Simulation summary

zinc cadmium mercury telluride (ZnCd2Hg3Te6) (P1) was studied in r2SCAN, where its density ρ equals 6.707 g/cm³, its mean nearest-neighbor separation equals 2.761 angstrom, its lattice parameter a equals 7.528 angstrom, its lattice parameter b equals 7.933 angstrom, its unit-cell parameter c equals 7.933 angstrom and its mean nearest-neighbour (NN) distance of zinc for a coordination number of 4 equals 2.662 angstrom.
Within PBE+D3(BJ), GaAl2In3S2Se4 (Cm) is found to have a density ρ of 4.569 g/cm³, a mean nearest-neighbor separation of 2.494 angstrom, a lattice parameter a of 16.42 angstrom, a lattice parameter b of 3.819 angstrom, a unit-cell parameter c of 11.98 angstrom and a lattice parameter β (conventional cell) of 124.9 deg.
Sb2GaAl2As5 (Cm) was studied in PBEsol, where its density ρ equals 4.937 g/cm³, its mean nearest-neighbor separation equals 2.512 angstrom, its lattice parameter a equals 15.10 angstrom, its lattice parameter b equals 4.004 angstrom, its unit-cell parameter c equals 11.08 angstrom and its lattice parameter β (conventional cell) equals 131.8 deg.
yttrium tantalate (P21/c) was studied in PBE, where its density ρ equals 6.910 g/cm³, its mean nearest-neighbor separation equals 2.027 angstrom, its lattice parameter a equals 5.898 angstrom, its lattice parameter b equals 4.992 angstrom, its unit-cell parameter c equals 5.819 angstrom and its lattice parameter β (conventional cell) equals 110.6 deg. In experiments on YTaO4 (phase not stated), the density is 7.5 g/cm³ (Nb-activated phosphor).
Ga3AlP3As (Cm) was studied in PBEsol, where its density ρ equals 4.032 g/cm³, its mean nearest-neighbor separation equals 2.366 angstrom, its lattice parameter a equals 12.90 angstrom, its lattice parameter b equals 3.889 angstrom, its unit-cell parameter c equals 6.737 angstrom and its lattice parameter β (conventional cell) equals 100.0 deg.
tantalum niobium sulfide (TaNbS4) (P2/m) was studied in r2SCAN+D3(BJ), where its density ρ equals 5.738 g/cm³, its mean nearest-neighbor separation equals 2.463 angstrom, its mean nearest-neighbour (NN) distance of tantalum for a coordination number of 6 equals 2.461 angstrom and its mean nearest-neighbour (NN) distance of niobium for a coordination number of 6 equals 2.477 angstrom.
hafnium titanium nitride (HfTiN2) (P4/mmm) was studied in LDA, where its density ρ equals 10.31 g/cm³, its mean nearest-neighbor separation equals 2.168 angstrom, its mean nearest-neighbour (NN) distance of titanium for a coordination number of 6 equals 2.172 angstrom and its mean nearest-neighbour (NN) distance of hafnium for a coordination number of 6 equals 2.172 angstrom.
Within PBE, SnHf2GeO8 (Immm) is found to have a density ρ of 7.825 g/cm³, a mean nearest-neighbor separation of 1.995 angstrom, a lattice parameter a of 6.298 angstrom, a lattice parameter b of 6.728 angstrom, a unit-cell parameter c of 6.774 angstrom and a mean nearest-neighbour (NN) distance of tin for a coordination number of 6 of 2.094 angstrom.
cesium platinum iodide (Fm-3m) was studied in r2SCAN, where its density ρ equals 5.245 g/cm³, its mean nearest-neighbor separation equals 3.010 angstrom, its lattice parameter a equals 11.57 angstrom and its mean nearest-neighbour (NN) distance of cesium for a coordination number of 12 equals 4.094 angstrom. When it is measured, a = 11.158 Å (diffraction).
Within PBEsol, Hg2Cd4Se5S (P3m1) is found to have a density ρ of 6.367 g/cm³, a mean nearest-neighbor separation of 2.612 angstrom, a lattice parameter a of 4.282 angstrom, a unit-cell parameter c of 20.98 angstrom, a mean nearest-neighbour (NN) distance of sulfur for a coordination number of 4 of 2.561 angstrom and a mean nearest-neighbour (NN) distance of selenium for a coordination number of 4 of 2.636 angstrom.
Within PBEsol, PbBaF2ClI (Pm) is found to have a density ρ of 6.173 g/cm³, a mean nearest-neighbor separation of 2.763 angstrom, a lattice parameter a of 8.058 angstrom, a lattice parameter b of 4.269 angstrom, a unit-cell parameter c of 8.521 angstrom and a lattice parameter β (conventional cell) of 90.22 deg.
Within PBEsol, arsenopyrite iron arsenic sulfide is found to have a density ρ of 6.491 g/cm³, a mean nearest-neighbor separation of 2.224 angstrom, a lattice parameter a of 5.661 angstrom, a lattice parameter b of 5.593 angstrom, a unit-cell parameter c of 5.684 angstrom and a lattice parameter β (conventional cell) of 112.2 deg. Experimentally, it has a density of 6.162 g/cm³ (arsenopyrite, X-ray density) and a = 5.761, b = 5.684, c = 5.767 Å (single crystal, 298 K, single-crystal X-ray diffraction, on the paper's own axes).
Within PBEsol, zinc aluminum gallium selenide (ZnAlGaSe4) (I-4) is found to have a density ρ of 4.815 g/cm³, a mean nearest-neighbor separation of 2.415 angstrom, a lattice parameter a of 5.504 angstrom, a unit-cell parameter c of 10.88 angstrom, a mean nearest-neighbour (NN) distance of aluminum for a coordination number of 4 of 2.407 angstrom and a mean nearest-neighbour (NN) distance of gallium for a coordination number of 4 of 2.423 angstrom.
In2GaAlO6 (R3) was studied in LDA, where its density ρ equals 6.665 g/cm³, its mean nearest-neighbor separation equals 1.944 angstrom, its lattice parameter a equals 5.124 angstrom, its unit-cell parameter c equals 13.88 angstrom, its mean nearest-neighbour (NN) distance of indium for a coordination number of 6 equals 2.167 angstrom and its mean nearest-neighbour (NN) distance of gallium for a coordination number of 6 equals 1.993 angstrom.
calcium zirconium titanium oxide (Ca2ZrTiO6) (I4/m) was studied in PBE, where its density ρ equals 4.208 g/cm³, its mean nearest-neighbor separation equals 2.080 angstrom, its lattice parameter a equals 5.557 angstrom, its unit-cell parameter c equals 8.057 angstrom and its mean nearest-neighbour (NN) distance of calcium for a coordination number of 12 equals 2.820 angstrom.
Mo2Nb2SeS5 (Pm) was studied in r2SCAN, where its density ρ equals 5.788 g/cm³, its mean nearest-neighbor separation equals 2.434 angstrom, its lattice parameter a equals 6.295 angstrom, its lattice parameter b equals 3.302 angstrom, its unit-cell parameter c equals 8.795 angstrom and its lattice parameter β (conventional cell) equals 104.5 deg.
Within rVV10, Al3BN4 (P-6m2) is found to have a density ρ of 2.456 g/cm³, a mean nearest-neighbor separation of 1.746 angstrom, a lattice parameter a of 3.024 angstrom, a unit-cell parameter c of 12.62 angstrom, a mean nearest-neighbour (NN) distance of boron for a coordination number of 3 of 1.746 angstrom and a mean nearest-neighbour (NN) distance of aluminum for a coordination number of 3 of 1.746 angstrom.
gallium scandium oxide (GaSc3O6) (R3) was studied in PBEsol, where its density ρ equals 4.494 g/cm³, its mean nearest-neighbor separation equals 2.009 angstrom, its lattice parameter a equals 5.245 angstrom, its unit-cell parameter c equals 13.99 angstrom and its mean nearest-neighbour (NN) distance of scandium for a coordination number of 6 equals 2.119 angstrom.
Sb2Sn2O7 (Fd-3m) was studied in PBE, where its density ρ equals 6.531 g/cm³, its mean nearest-neighbor separation equals 2.145 angstrom, its lattice parameter a equals 10.64 angstrom and its mean nearest-neighbour (NN) distance of antimony for a coordination number of 8 equals 2.509 angstrom.
Within PBEsol, SiGeC2O8 (P1) is found to have a density ρ of 2.850 g/cm³, a mean nearest-neighbor separation of 1.456 angstrom, a lattice parameter a of 4.452 angstrom, a lattice parameter b of 6.146 angstrom, a unit-cell parameter c of 6.342 angstrom and a mean nearest-neighbour (NN) distance of silicon for a coordination number of 4 of 1.648 angstrom.
In4Ga4Se6TeS (Amm2) was studied in PBEsol, where its density ρ equals 5.743 g/cm³, its mean nearest-neighbor separation equals 2.593 angstrom, its lattice parameter a equals 6.296 angstrom, its lattice parameter b equals 11.22 angstrom, its unit-cell parameter c equals 11.23 angstrom and its mean nearest-neighbour (NN) distance of tellurium for a coordination number of 2 equals 2.628 angstrom.
Within PBE, GdVO4 (I41/amd) is found to have a density ρ of 5.357 g/cm³, a mean nearest-neighbor separation of 1.828 angstrom, a lattice parameter a of 7.278 angstrom, a unit-cell parameter c of 6.370 angstrom and a mean nearest-neighbour (NN) distance of gadolinium for a coordination number of 8 of 2.420 angstrom. In the lab, GdVO4 (I41/amd) shows a density of 5.48 g/cm³ (zircon, single crystal) and a = 7.18, c = 6.3 Å (ZrSiO4 type).
Within PBE, In2B2As3P (Fmm2) is found to have a density ρ of 5.230 g/cm³, a mean nearest-neighbor separation of 2.234 angstrom, a lattice parameter a of 7.425 angstrom, a lattice parameter b of 7.515 angstrom, a unit-cell parameter c of 11.54 angstrom and a mean nearest-neighbour (NN) distance of arsenic for a coordination number of 2 of 2.206 angstrom.
Within PBE, Sn2SiGeO8 (Pm) is found to have a density ρ of 6.040 g/cm³, a mean nearest-neighbor separation of 1.917 angstrom, a lattice parameter a of 4.555 angstrom, a lattice parameter b of 3.039 angstrom, a unit-cell parameter c of 9.257 angstrom and a lattice parameter β (conventional cell) of 90.52 deg.